Calculations on MoSi2-type Hf2Cu in I4/mmm with SevenNet-l3i5 (machine-learned potential) yield a volume of 18.7 Å³/atom. When it is measured, the volume is 18.64 Å³/atom (diffraction).
With rev-vdW-DF2, we obtain for AlBN2 in Amm2 (at 2 GPa) a longest distance from N to its first shell of neighbours of 1.703 Å and a change in volume of -4.435 %.
With PBE, we obtain for body-centered cubic Mo (pressurized to 10 GPa) a volume of 15.2 Å³/atom. Measurements on Mo (Im-3m) at ambient pressure find a volume of 15.58 Å³/atom (diffraction).
Calculations on ZrTi3O8 in P2 (+0.8% [001] uniaxial strain) with GFN1-xTB (tight binding) yield a calculated band gap of 1.87 eV.
With r2SCAN, we obtain for cubic double perovskite Ba2MgWO6 a lattice constant a of 8.114 Å, a density of 7.196 g/cm³ and a mean distance to the nearest neighbour of 2.142 Å. Experiment gives Ba2MgWO6 (Fm-3m) a = 8.112 Å (single crystal, 300 K, single-crystal X-ray diffraction).
With WC, we obtain for V3Mn3Sn2 in P-6m2 a magnetic moment of 0.43 μB/atom.
With SevenNet-0 (machine-learned potential), we obtain for TiSiO4 in P2 a formation energy of -2.92 eV/atom.
With PBE, we obtain for TiRuO4 in P2_1/c (pressurized to 10 GPa) a calculated band gap of 0.00 eV.
Calculations on α-cristobalite SiO2 with rigid-ion Morse (force field) yield an elastic constant C44 of 69.63 GPa, a Poisson's ratio (Hill average) of -0.144, a longitudinal speed of sound in a polycrystal of 5.259 km/s, a transverse speed of sound in a polycrystal of 3.946 km/s and an elastic Debye temperature of 532.9 K. Experiment gives it a C44 of 67.2 GPa (Brillouin scattering), a Poisson's ratio of -0.16 (α-cristobalite, average over directions) and a Debye temperature of 475 K (cristobalite, low-temperature limit). Experiment gives SiO2 (amorphous) a longitudinal speed of sound of 5.95 km/s and a transverse speed of sound of 3.76 km/s.
With LDA, we obtain for HfTi2WO8 in Imm2 a density of states within about 0.4 eV of the Fermi level of 0.537 states/eV per atom, a spin polarisation near the Fermi level of 15.25 % and a largest spin moment on one atom of 0.327 μB.
With PBE, we obtain for Cd3F2Br2Cl2 in Fmmm (-1% [001] uniaxial strain) a volume of 29.8 Å³/atom.
With EAM (force field), we obtain for Ni2Al5 in I4/mmm (+1.2% [110] uniaxial strain) an energy relative to the unstrained cell of 0.592 meV/atom and a uniaxial stress, positive in tension of 1.170 GPa.
With ADP (force field), we obtain for hcp Cu in P6_3/mmc a lowest optical phonon at the zone centre (negative if imaginary) of 112.4 cm⁻¹.
With GFN1-xTB (tight binding), we obtain for rock-salt InN a shear modulus (Hill average) of 71.86 GPa, a Young's modulus (Hill average) of 180.7 GPa, an elastic constant C11 of 288.4 GPa, an elastic constant C12 of 41.99 GPa, an elastic constant C44 of 49.30 GPa and a Poisson's ratio (Hill average) of 0.257.
With RPBE+SOC, we obtain for LiGaTe2 in R3m a density of states within about 0.2 eV of the Fermi level of 0.445 states/eV per atom and a mean Fermi velocity of 5.339 10⁵ m/s.
Calculations on In6Sb5Bi in P-4m2 with PBE yield a shear modulus (Hill average) of 18.21 GPa, a Young's modulus (Hill average) of 46.67 GPa, an elastic constant C11 of 63.34 GPa, an elastic constant C12 of 16.01 GPa, an elastic constant C13 of 27.39 GPa and an elastic constant C33 of 51.93 GPa.
Calculations on Pt6TaGeSi in P-6 with LDA yield a calculated band gap of 0.00 eV.
Calculations on Sc2InN3 in C2/m ((001) plane strained biaxially by -1.6%) with LDA yield a volume of 11.2 Å³/atom.
With LDA, we obtain for SnGeO2 in P4/nmm a volume of 14.9 Å³/atom.
With MACE-MPA-0 (machine-learned potential), we obtain for HfTiO4 in C2/m ((001) plane strained biaxially by -2.4%) an energy relative to the unstrained cell of 11.47 meV/atom and a mean in-plane stress, positive in tension of -5.878 GPa.
With PBEsol, we obtain for Heusler Co2MnGa (+1.5% [110] uniaxial strain) a density of 8.957 g/cm³, a mean distance to the nearest neighbour of 2.435 Å, a shortest distance from Co to its first shell of neighbours of 2.434 Å, a longest distance from Co to its first shell of neighbours of 2.455 Å and a mean transverse strain of -0.439 %.
Calculations on TaSi4C5 in Imm2 with GFN1-xTB (tight binding) yield a volume of 11.8 Å³/atom.
Calculations on LiBiPCl in Pmn21 with PBEsol yield a volume of 22.9 Å³/atom.
With vdW-DF-C09, we obtain for B2 RhMg a volume of 14.8 Å³/atom. In experiments on it, the volume is 14.88 Å³/atom (diffraction).